ZrSi$_5$N$_8$ in #6, -2.4% biaxial strain in the (100) plane
functional: DFT (PBE)
a-axis length: 7.880 Å
unit-cell edge length b: 2.932 Å
c lattice constant: 7.692 Å
ρ$_{calc}$: 3.595 g/cm³
average nearest-neighbor distance ⟨d$_{NN}$⟩: 1.747 Å
smallest first-neighbour distance of nitrogen: 1.682 Å

wurtzite InP in P63mc
functional: DFT (PBEsol)
C33: 130.1 GPa
C44: 26.49 GPa
Poisson's ratio (Voigt–Reuss–Hill average): 0.293
calculated Vickers hardness (empirical relation): 4.822 GPa
longitudinal acoustic velocity (polycrystalline average): 4.785 km/s
isotropic aggregate V$_S$: 2.587 km/s
lab value: InP (F-43m): Poisson's ratio 0.36, longitudinal speed of sound 5.13 km/s; InP (cubic, F-43m): Knoop hardness 535 kgf/mm² (298 K); InP (zincblende, F-43m): transverse speed of sound 3.1 km/s (300 K)

CaSnO$_2$, freestanding sheet
functional: r2SCAN meta-GGA
ionisation energy: 4.02 eV

CaC2-type BaC$_2$
functional: rSCAN
average volume per atom: 23.0 Å³/atom

8H-ZnS in #186, -1.6% biaxial strain in the (0001) plane
functional: DFT-LDA
electron band mass: 0.17 m0
lab value: unstrained ZnS (phase not stated): electron mass 0.28 m_e (300 K)

LuAl$_2$GaO$_6$ in #146
functional: DFT (PBEsol)
electron band mass: 0.36 m0

In$_2$GeSiO$_7$ in #8
functional: DFT (PBE)
a-axis length: 6.707 Å
unit-cell edge length b: 8.838 Å
c lattice constant: 4.883 Å
ρ$_{calc}$: 5.200 g/cm³
average nearest-neighbor distance ⟨d$_{NN}$⟩: 1.773 Å
cell angle beta (conventional cell): 102.6 deg

Fe$_2$Pt$_3$Ni in #10, +3% shear strain between [001] and [010]
functional: DFT (PBE)
average nearest-neighbor distance ⟨d$_{NN}$⟩: 2.636 Å
smallest first-neighbour distance of nickel: 2.656 Å
maximum first-shell Ni–neighbour separation r$_{max}$: 2.727 Å

Hg$_2$Ni$_2$OF$_6$ in #227
functional: PBE+U
average volume per atom: 13.2 Å³/atom
lab value: volume 12.51 Å³/atom (diffraction)

CuInO$_2$ in #166, on the lattice of CuRhO2
functional: GLLB-SC
calculated lowest direct band-gap energy E$_{dir}$: 2.623 eV

Ga4AlP2Sb3 in R3m
functional: PET-OMat-S (machine-learned potential)
formation energy per atom: -0.19 eV atom⁻¹

TaWC2 in R-3m, +2.4% uniaxial strain along [1-100], other dimensions held
functional: MACE-MPA-0 (machine-learned potential)
E$_{strain}$: 9.918 meV/atom
tension-positive uniaxial stress: 11.79 GPa

SnGe in #119, +2.4% biaxial strain in the (001) plane
functional: DFT-LDA
DOS within ~0.2 eV of E$_F$: 0.144 states/eV per atom

SrZnSn2O6 in R3
functional: DFT (PBEsol)
average volume per atom: 12.8 Å³/atom

C, freestanding sheet, +2% uniaxial strain in its plane, at right angles to a shortest lattice vector, other dimensions held
functional: AIREBO (force field)
E$_{strain}$: 10.39 meV/atom
σ$_{2D}$ (uniaxial, tensile positive): 6.596 N/m

HfPtSe$_4$ in #10, +2.4% biaxial strain in the (100) plane, other dimensions held
functional: PBE+D3(BJ)
E$_{strain}$: 10.29 meV/atom
avg. in-plane stress (+ = tension): 2.989 GPa

Pb$_2$CdI$_6$ in #156
functional: DFT-LDA
hole effective mass (harmonic mean over directions): 0.653 m0
polycrystalline shear modulus in the Voigt-Reuss-Hill approximation: 8.35 GPa
E$_{Hill}$: 21.68 GPa
C11: 34.90 GPa
C12: 14.86 GPa

CuAl$_3$ in #194
functional: DFT (PBEsol)
average volume per atom: 14.8 Å³/atom

HfZrS4 in I-4m2, at 5 GPa
functional: DFT (PBEsol)
a-axis length: 4.969 Å
c lattice constant: 10.09 Å
ρ$_{calc}$: 5.304 g/cm³
average nearest-neighbor distance ⟨d$_{NN}$⟩: 2.484 Å
mean distance between the zirconium site and the 6 closest atoms: 2.491 Å

Hf$_2$ZrTiN$_4$ in #65
functional: DFT (PBEsol)
average volume per atom: 11.0 Å³/atom

CuPdNiGa in #216
functional: DFT (PBEsol)
remark: doubtful: it includes the strain energy of another functional's geometry
formation energy per atom: -0.34 eV atom⁻¹

HfTiSe$_4$ in #65
functional: DFT-LDA
DOS within ~0.2 eV of E$_F$: 0.151 states/eV per atom

WTi$_3$O$_8$ in #21, -1.5% biaxial strain in the (010) plane
functional: DFT (PBEsol)
largest on-site spin moment: 0.447 Bohr magnetons
E$_{strain}$: 4.100 meV/atom
avg. in-plane stress (+ = tension): -3.679 GPa

BePd in #221, on the lattice of BeNi
functional: DFT (PBEsol)
remark: without LO-TO splitting
top zone-centre optical mode: 588 cm⁻¹

Sr$_2$RhO$_4$ in #139, at 15 GPa
functional: DFT (PBEsol)
average volume per atom: 12.3 Å³/atom

ZrP2 in Pnma, +1% uniaxial strain along [010]
functional: DFT (PBE)
a-axis length: 6.490 Å
unit-cell edge length b: 3.556 Å
c lattice constant: 8.785 Å
ρ$_{calc}$: 5.019 g/cm³
average nearest-neighbor distance ⟨d$_{NN}$⟩: 2.606 Å
smallest first-neighbour distance of zirconium: 2.712 Å
lab value: ZrP2 (distorted PbCl2 type, orthorhombic, Pnma): a = 6.493, b = 3.512, c = 8.743 Å (Pnma setting, powder XRD, on the paper's own axes); unstrained ZrP2 (Pnma): density 5.098 g/cm³ (X-ray)

ScIn$_3$N$_4$ in #8, +0.8% biaxial strain in the (001) plane
functional: DFT (PBE)
calculated lowest direct band-gap energy E$_{dir}$: 0.767 eV

KGe$_2$Br$_5$ in #140, on the lattice of KSn2Br5
functional: DFT (PBE)
hole effective mass (harmonic mean over directions): 2.496 m0

Sn$_4$C$_9$Si$_3$ in #156, at 4 GPa
functional: rVV10
a-axis length: 2.961 Å
c lattice constant: 26.80 Å
ρ$_{calc}$: 5.444 g/cm³
average nearest-neighbor distance ⟨d$_{NN}$⟩: 1.870 Å
smallest first-neighbour distance of carbon: 1.542 Å
maximum first-shell C–neighbour separation r$_{max}$: 2.206 Å

FeZn13 in C2/m, +0.8% biaxial strain in the (001) plane
functional: PET-OMAD-S (machine-learned potential)
average volume per atom: 13.9 Å³/atom
lab value: unstrained FeZn13 (C2/m): volume 14.66 Å³/atom (293 K, diffraction)

SnSi$_3$ in #156
functional: rSCAN
remark: without LO-TO splitting
top zone-centre optical mode: 467 cm⁻¹

gamma-Fe
functional: DFT (PBE)
remark: not the ground state
ρ$_{calc}$: 8.804 g/cm³
average nearest-neighbor distance ⟨d$_{NN}$⟩: 2.461 Å
a-axis length: 3.480 Å
mean distance between the iron site and the 12 closest atoms: 2.461 Å
lab value: density 7.65 g/cm³ (γ, fcc, high-temperature phase), a = 3.656 Å (fcc, high-temperature phase)